Calculated properties

According to r²SCAN, La3Rh4Si4 (space group Immm) has a formation enthalpy of -1.08 eV/atom.
At the r2SCAN+rVV10 level, Cs2MgCl4 (space group Pnma) shows a formation enthalpy of -2.32 eV/atom.
At the r²SCAN level, MgNb2Co3Bi3 (space group Cc) shows a formation enthalpy of -0.05 eV/atom.
At the r2SCAN+rVV10 level, MnPtSe4 (space group C2/m) shows a formation enthalpy of -0.54 eV/atom.
At the r2SCAN+rVV10 level, LaAuSb2 (space group P4/nmm) shows a formation enthalpy of -0.87 eV/atom.
According to r2SCAN+U, Zn7Mo6O24 (space group P-1) has a formation enthalpy of -1.82 eV/atom.
According to r²SCAN, Ta4Nb2W5 (space group P-1) has a formation enthalpy of -0.05 eV/atom.
At the r²SCAN level, Y4RhSb (space group C2/c) shows a formation enthalpy of -0.74 eV/atom.
According to r2SCAN+rVV10, brannerite-type magnesium metavanadate (space group C2/m) has a formation enthalpy of -2.68 eV/atom. As measured, it has a formation enthalpy of -2200 kJ/mol, or -2.534 eV/atom (298 K, Kubaschewski's thermochemical tables).
According to r²SCAN, K2C2O4·H2O (space group C2/c) has a formation enthalpy of -1.51 eV/atom. In the lab, it shows a formation enthalpy of -1646 kJ/mol for K2C2H2O5, or -1.551 eV/atom (powder, 298.15 K, solution calorimetry).
At the r²SCAN level, Y7RhS5 (space group Cmcm) shows a formation enthalpy of -1.90 eV/atom.
At the r²SCAN level, Sr8Rh3TaO16 (space group I-4) shows a formation enthalpy of -2.53 eV/atom.
At the r2SCAN+rVV10 level, Rb2AcSbTe4 (space group P2/m) shows a formation enthalpy of -1.16 eV/atom.
According to r²SCAN, Sm3Os4Ge13 (space group Pm-3n) has a formation enthalpy of -0.33 eV/atom.
According to r2SCAN+rVV10, RbTlAg2Cl6 (space group R3) has a formation enthalpy of -1.10 eV/atom.
At the r²SCAN level, ErNiP (space group P63/mmc) shows a formation enthalpy of -1.35 eV/atom.